{"formula": "Co(H₂PO₄)₂·2H₂O", "sg": "P2₁/c", "xc": "r2SCAN+U+rVV10", "mean atomic volume [Å3/atom]": 9, "lab value": "volume 9.09 Å³/atom (diffraction)"}
{"formula": "InSrY", "sg": "Pnma", "xc": "DFT-r2SCAN", "mean atomic volume [Å3/atom]": 34}